With r2SCAN+rVV10, we obtain for ThMnBiN (#129) a calculated E_g (direct) of 0.82 eV.

Calculations on TiI2F2 (#71) (NM calculation) with r2SCAN+D4 yield a calculated E_g (direct) of 0.88 eV.

With HSE06, we obtain for CaLaFeH5 (#44) a calculated E_g (direct) of 1.23 eV.

With HSE06, we obtain for alpha-SnSe (Pnma) a calculated E_g (direct) of 1.30 eV. Measurements on it find a smallest direct gap of 1.07 eV (orthorhombic (GeS-type, Pnma), single crystal, 20 K, photoreflectance).

With HSEsol, we obtain for Rb3BP2 (C2/c) a calculated E_g (direct) of 2.54 eV, a crystallographic density D_x of 2.90 g cm⁻³ and a ΔE vs. competing phases of -73 meV/atom.

With HSE06, we obtain for KNaCu2O4 (Cmcm) a calculated E_g (direct) of 2.85 eV.

Calculations on BeAl2VO6 (#33) with r2SCAN+U yield a calculated E_g (direct) of 1.42 eV.

With r2SCAN, we obtain for Rb2FeF5 (#123) a calculated E_g (direct) of 2.31 eV.

With r2SCANh, we obtain for K2PdH4 (#123) a calculated E_g (direct) of 2.67 eV and a crystallographic density D_x of 2.46 g cm⁻³.

With HSE06, we obtain for TlPrHgTe3 (R3m) (remark: 4f levels left out) a calculated E_g (direct) of 1.17 eV.

With HSE06, we obtain for Ra2ScNbO6 (#166) a calculated E_g (direct) of 4.09 eV.

With HSE06, we obtain for Sr2NI (#166) a calculated E_g (direct) of 2.91 eV and a crystallographic density D_x of 4.87 g cm⁻³.

Calculations on RbClO4 (Pnma) with HSE06 yield a calculated E_g (direct) of 7.77 eV, a crystallographic density D_x of 2.90 g cm⁻³ and a ΔE vs. competing phases of 58 meV/atom. In experiments on it, the density is 3.01 g/cm³.

Calculations on RbCu2TaTe4 (#3) with HSE06 yield a calculated E_g (direct) of 1.96 eV, a crystallographic density D_x of 5.27 g cm⁻³ and a ΔE vs. competing phases of 7 meV/atom.

Calculations on BeHfF6 (#82) with r2SCAN yield a calculated E_g (direct) of 6.32 eV.

With HSE06, we obtain for YScO3 (#148) a calculated E_g (direct) of 6.34 eV.

Calculations on RaBaBr4 (#141) with HSE06 yield a calculated E_g (direct) of 5.62 eV.

With r2SCAN, we obtain for NaCuFe2S4 (#7) a calculated E_g (direct) of 0.99 eV.

With HSE06+D3, we obtain for HgTl2O (#166) a calculated E_g (direct) of 0.15 eV and a crystallographic density D_x of 11.03 g cm⁻³.

Calculations on GdZnI5 (#15) with r2SCAN yield a calculated E_g (direct) of 2.36 eV.

With HSE06, we obtain for Na3Sn2NbN4 (#194) a calculated E_g (direct) of 1.87 eV.

Calculations on dwornikite (NiSO4·H2O) with r2SCAN+U yield a calculated E_g (direct) of 4.35 eV.

Calculations on Cs2HgSiF6 (Fm-3m) with HSE06 yield a calculated E_g (direct) of 5.70 eV.

Calculations on cubic perovskite RbHgF3 (#221) with PBE0 yield a calculated E_g (direct) of 5.81 eV, a crystallographic density D_x of 6.00 g cm⁻³ and a ΔE vs. competing phases of 10 meV/atom.

Calculations on CdInAlTe4 (#82) with HSEsol yield a calculated E_g (direct) of 2.13 eV, a crystallographic density D_x of 5.51 g cm⁻³ and a ΔE vs. competing phases of -2 meV/atom.

Calculations on chalcopyrite BeSiN2 with HSE06 yield a calculated E_g (direct) of 4.87 eV.

Calculations on Ni2Mn3O8 (#12) with r2SCAN yield a calculated E_g (direct) of 1.48 eV.

With HSE06, we obtain for Au4BrCl3 (#25) a calculated E_g (direct) of 2.85 eV.

Calculations on Li3Sc(BO3)2 (#14) with HSE06 yield a calculated E_g (direct) of 6.75 eV.

With HSE06, we obtain for La2NiH6 (#156) a calculated E_g (direct) of 1.72 eV.

With PBEsol, we obtain for Rb2PdSe2S4 (#84) a calculated E_g (direct) of 1.26 eV.

With HSE06, we obtain for NaLaO2 (#12) a calculated E_g (direct) of 5.05 eV.